Calculated properties

crystal  symmetry  case  method  remark  result  lab value
Hf<sub>2</sub>SrBaO<sub>6</sub>(100)  I-42m, #121  film thickness 5.9 Å  DFT (PBE)  doubtful  calculated energy band gap 3.35 eV  -
zinc-blende InSb  F-43m, #216  -  DFT-LDA  -  volume 33.8 Å³/atom  volume = 33.85 Å³/atom (diffraction)
Ga5AlN3P3  P3m1  C substituting for N (next to 3 Al and 1 Ga), 1 in 9  revPBE  doubtful: it includes the strain energy of another functional's geometry  substitution energy E<sub>sub</sub> 1.69 eV  -
SnZrGeSiO<sub>8</sub>  I-4, #82  -  MACE-MPA-0 (machine-learned potential)  -  c<sub>44</sub> 35.39 GPa; highest Γ-point phonon frequency of the simulation cell 815.8 1/cm; mixing energy relative to Zr<sub>2</sub>GeSiO<sub>8</sub> and Sn<sub>2</sub>GeSiO<sub>8</sub> in the I-4 structure 7.517 meV per atom  -
MoNbS<sub>2</sub>Se<sub>2</sub>  P-6m2, #187  neutral molybdenum vacancy (V<sub>Mo</sub>), supercell of 24 atoms  PBE+D3(BJ)  -  DOS near E<sub>F</sub> (about ±0.4 eV) 0.691 states/eV per atom  -
AlCoFe<sub>2</sub>  P4/mmm, #123  neutral nitrogen interstitial defect (N<sub>i</sub>), 32 atoms per supercell, pure elements as reference  r2SCAN meta-GGA  doubtful: it includes the strain energy of another functional's geometry  energy of formation 0.46 eV  -
TiCo  R-3m  -  PET-OMat-S (machine-learned potential)  -  volume 13.2 Å³/atom  -
Al<sub>10</sub>MoNb  R-3, #148  aluminum-site tin (Sn<sub>Al</sub>) (next to 9 Al and 3 Mo), 1 out of 40  rev-vdW-DF2  -  DOS near E<sub>F</sub> (about ±0.4 eV) 0.236 states/eV per atom  -
TiSn2S3Se3  P3m1  -  r2SCAN+D3(BJ)  -  DOS near E<sub>F</sub> (about ±0.4 eV) 0.102 states/eV per atom  -
NaPF<sub>6</sub>(001)  Fm-3m, #225  film thickness 11.7 Å  DFT (PBE)  doubtful: it includes the strain energy of another functional's geometry  surface energy σ 0.21 J/m²  -
IrS2  Pa-3  Fe substituting for Ir, 1 in 8  MACE-MPA-0 (machine-learned potential)  -  substitution energy E<sub>sub</sub> -0.42 eV  -
SnSi<sub>2</sub>Ge<sub>3</sub>  P3m1, #156  neutral silicon on the germanium site (Si<sub>Ge</sub>) (next to 4 Si), 24 atoms per supercell, pure elements as reference  r2SCAN meta-GGA  -  energy of formation 0.06 eV  -
SnSiS2Se2  Pm  sheet, 2 layers  PET-OMat-S+D3(BJ) (machine-learned potential)  -  cleavage energy E<sub>cl</sub> 0.33 J/m²  -
BiIn(100)  P4/nmm, #129  film thickness 12.2 Å  DFT (PBE)  -  vacuum work function 4.11 eV  -
WSnS<sub>2</sub>Se<sub>2</sub>  P-6m2, #187  -  DFT-LDA  -  volume 20.0 Å³/atom  -
SnGeTe2  P4/mmm  -  DFT (PBEsol)  -  a 4.309 Å; length of lattice vector c 6.098 Å  -
1T-PtSe2  P-3m1  sheet, 1 layer  r2SCAN meta-GGA  doubtful: it includes the strain energy of another functional's geometry  cleavage energy E<sub>cl</sub> -0.06 J/m²  -
marcasite-type RuP<sub>2</sub>  Pnnm, #58  ruthenium-site cobalt (Co<sub>Ru</sub>), 1 out of 8  DFT (PBE)  -  substitution energy E<sub>sub</sub> 0.63 eV  -
Zn<sub>3</sub>MgS<sub>4</sub>(11-20)  P3m1, #156  film thickness 9.6 Å  RPBE  doubtful: it includes the strain energy of another functional's geometry  surface energy σ 0.35 J/m²  -
Ta6Mo  C2/m  (001) surface, 21.7 Å film  DFT (PBEsol)  -  surface energy σ 3.06 J/m²  -
half-Heusler PtMnSb(110)  -  film thickness 4.4 Å  DFT (PBE)  -  surface energy σ 0.99 J/m²  -
HfSrO<sub>3</sub>  Imma, #74  -  r2SCAN meta-GGA  -  a 5.775 Å; lattice constant b 8.120 Å; length of lattice vector c 5.796 Å  -
Ga<sub>2</sub>InAlO<sub>6</sub>  R3, #146  neutral native oxygen interstitial (O<sub>i</sub>), supercell of 40 atoms  r2SCAN meta-GGA  -  largest displacement magnitude among host-lattice atoms 0.673 Å  -
γ-CuI  F-43m  (110) surface, 10.6 Å film  HSE06+D3(BJ)  -  ionization potential (IP) 5.57 eV  CuI (F-43m): ionisation energy = 6 eV (photoemission threshold)
GaIn<sub>3</sub>Te<sub>2</sub>SeS  Cm, #8  -  rev-vdW-DF2  -  E<sub>form</sub> -0.40 eV per atom  -
In3PAsSb  Pm  neutral As-on-In antisite (site 1 of 6), 24-atom cell  LAK  -  calculated highest occupied to lowest unoccupied eigenvalue gap 0.000 eV  -
Sn<sub>6</sub>CuAu<sub>5</sub>(10-10)  P-3m1, #164  film thickness 7.5 Å  PBE+D3(BJ)  doubtful: it includes the strain energy of another functional's geometry  surface energy σ 1.03 J/m²  -
GaAlIn₂O₆  R3  -  MACE-MPA-0 (machine-learned potential)  -  bulk modulus 168 GPa  -
CoPtSi2  P21  -  MACE-MPA-0 (machine-learned potential)  -  volume 12.7 Å³/atom  -
Ge<sub>5</sub>Sn  I-4m2, #119  tin-site indium (In<sub>Sn</sub>), 1 out of 5  DFT (PBE)  -  a 4.169 Å; length of lattice vector c 17.86 Å; average nearest-neighbor distance at the 4-coordinate dopant site 2.621 Å; ΔV<sub>atom</sub>/V<sub>atom</sub> -0.092 %  -
Ni<sub>2</sub>CoS<sub>4</sub>  I4<sub>1</sub>/amd, #141  cobalt-site bismuth (Bi<sub>Co</sub>), 1 out of 4  DFT (PBE)  -  substitution energy E<sub>sub</sub> 2.29 eV  -
Ni<sub>3</sub>SO<sub>6</sub>  R3, #146  neutral nickel vacancy (V<sub>Ni</sub>) (site 2 of 3), 40 atoms per supercell, pure elements as reference  DFT (PBE)  -  energy of formation 0.39 eV  -